InB4P4Sb (space group Imm2, orthorhombic) by MACE-MPA-0 (machine-learned potential) → cell volume per atom 15.3 Å3/atom
TaOsAgO6 (space group P312, trigonal), (0001) plane strained biaxially by -2% by DFT (PBEsol) → cell volume per atom 12.2 Å3/atom
ScCo2C (space group P6222, hexagonal), +1.2% [1-100] uniaxial strain by SevenNet-0 (machine-learned potential) → cell volume per atom 11.5 Å3/atom
p-chloranil (C6Cl4O2), (001) plane strained biaxially by +1.5% by HSE06+D3 → cell volume per atom 18.0 Å3/atom; vs experiment: unstrained C6Cl4O2 (P21/c): volume 16.71 Å³/atom (123 K, diffraction)
ScPd5Al4 (space group P4/mmm, tetragonal) by r2SCAN+SOC → cell volume per atom 14.9 Å3/atom
MgPbSnTe3 (space group P3m1) by DFT (PBEsol) → cell volume per atom 30.2 Å3/atom
Y6GeTe3Se2 (space group C2/m, monoclinic) by hybrid DFT (HSE06) → cell volume per atom 26.7 Å3/atom
CdScAlSe2Te2 (space group C2) by DFT (r2SCAN) → cell volume per atom 31.5 Å3/atom
GdCuF6 (space group R-3m) by DFT (PBEsol) → cell volume per atom 11.1 Å3/atom
C3H7NO2 (space group P-1, triclinic), P = 1 GPa by r2SCAN+D3(BJ)-ATM → cell volume per atom 8.2 Å3/atom; vs experiment: C3H7NO2 (P-1) at ambient pressure: volume 9.91 Å³/atom (diffraction)
Ta2MoCrN4 (space group P-6m2, hexagonal) by DFT (r2SCAN) → cell volume per atom 9.9 Å3/atom
Zr4NO (space group I41md), -3% uniaxial strain along [001] by DFT (PBEsol) → cell volume per atom 15.4 Å3/atom
LaZn2GaAl (space group Imm2, orthorhombic), P = 2 GPa by DFT (r2SCAN) → cell volume per atom 19.1 Å3/atom
Cd3HgSe4 (space group Amm2, orthorhombic) by hybrid DFT (HSE06) → cell volume per atom 29.1 Å3/atom
NbSn (space group I4/mmm, tetragonal), +0.8% [001] uniaxial strain by DFT (r2SCAN) → cell volume per atom 22.7 Å3/atom
MnCo4Fe4 (space group I4/mmm, tetragonal) by DFT (PBEsol) (remark: doubtful) → cell volume per atom 10.1 Å3/atom
Li2GeF6 (space group P321) by DFT (r2SCAN) → cell volume per atom 10.3 Å3/atom; vs experiment: volume 10.48 Å³/atom (diffraction)
Pb4SrTe5 (space group R-3m, rhombohedral), (0001) plane strained biaxially by -0.8% by DFT (PBEsol) → cell volume per atom 33.8 Å3/atom
WCo3Si5 (space group I-4m2, tetragonal) by PET-MAD-S 1.6 (machine-learned potential) → cell volume per atom 13.2 Å3/atom
ReNb2WSe8 (space group Pmm2) by rVV10 → cell volume per atom 21.9 Å3/atom
Re2MoTe6 (space group C2/m, monoclinic), P = 4 GPa by r2SCAN+rVV10 → cell volume per atom 23.2 Å3/atom
Ti12Cu3Ni (space group I4/mmm, tetragonal) by DFT (r2SCAN) → cell volume per atom 15.6 Å3/atom
WCoFe6 (space group Fmmm) by DFT (LDA) (remark: doubtful) → cell volume per atom 10.4 Å3/atom
MgIn2SeSTe2 (space group P1, triclinic), P1 configuration, 67% heteroatomic pairs by DFT (PBEsol) → cell volume per atom 30.6 Å3/atom